Calculated properties

* N1 Ni2 (P4/mmm): r2SCAN cell volume per atom 9 Å³/atom
* Y2Ir5P2 (R-3m): r2SCAN cell volume per atom 17 Å³/atom
* Mg4Pd5PtP6 (Immm): r2SCAN cell volume per atom 16 Å³/atom
* Cu2 Hg1 S1 Si1 Te3 (Cm): r²SCAN+rVV10 cell volume per atom 25 Å³/atom
* Li3 O10 Ti2 V3 (P1): r²SCAN+U cell volume per atom 10 Å³/atom
* B2 Ga1 O6 Sc1 (R3̄): r2SCAN cell volume per atom 9 Å³/atom
* X1-Er₂SiO₅: r2SCAN cell volume per atom 12 Å³/atom; vs experimental value: volume 12.28 Å³/atom (diffraction)
* N2 Sr1 Zr1 (P4/nmm): r²SCAN+rVV10 cell volume per atom 17 Å³/atom
* Tm2Si2O7 (C2/m): r²SCAN+rVV10 cell volume per atom 12 Å³/atom; vs experimental value: volume 12.69 Å³/atom (293 K, diffraction)
* Ag1 O1 (P2₁/c): r²SCANh cell volume per atom 14 Å³/atom; vs experimental value: volume 13.33 Å³/atom (diffraction)
* Pd4 Zn3 (R3̄): r2SCAN cell volume per atom 14 Å³/atom
* NaTa3O8 (P21/c): r2SCAN cell volume per atom 12 Å³/atom; vs experimental value: NaTa3O8 (Ibam): volume 11.05 Å³/atom (diffraction)
* Gd1 Si1 Ta1 (P4/nmm): r2SCAN cell volume per atom 21 Å³/atom
* Au4 Ba3 Sn4 (Immm): r2SCAN cell volume per atom 29 Å³/atom
* V1 W3 (Fm3̄m): r2SCAN cell volume per atom 15 Å³/atom
* spinel ZnSc₂O₄: r2SCAN cell volume per atom 12 Å³/atom
* In3GeO6 (Cmc21): r2SCAN cell volume per atom 13 Å³/atom
* monoclinic Gd₂Mo₃O₁₂: r²SCAN+U+rVV10 cell volume per atom 14 Å³/atom; vs experimental value: volume 13.74 Å³/atom (300 K, diffraction)
* LuZnGaO4 (R3m): r2SCAN cell volume per atom 12 Å³/atom
* Ba2 Si1 Zn3 (Cm): r2SCAN cell volume per atom 26 Å³/atom
* Au1 Ga2 Ti1 (P4/mmm): r2SCAN cell volume per atom 16 Å³/atom
* Ni2 Sb3 Te1 (Pm): r²SCAN+rVV10 cell volume per atom 21 Å³/atom
* C1 P2 Ru3 Sc3 (P6̄2m): r2SCAN cell volume per atom 14 Å³/atom
* SrLa2Cu6 (P6/mmm): r2SCAN cell volume per atom 21 Å³/atom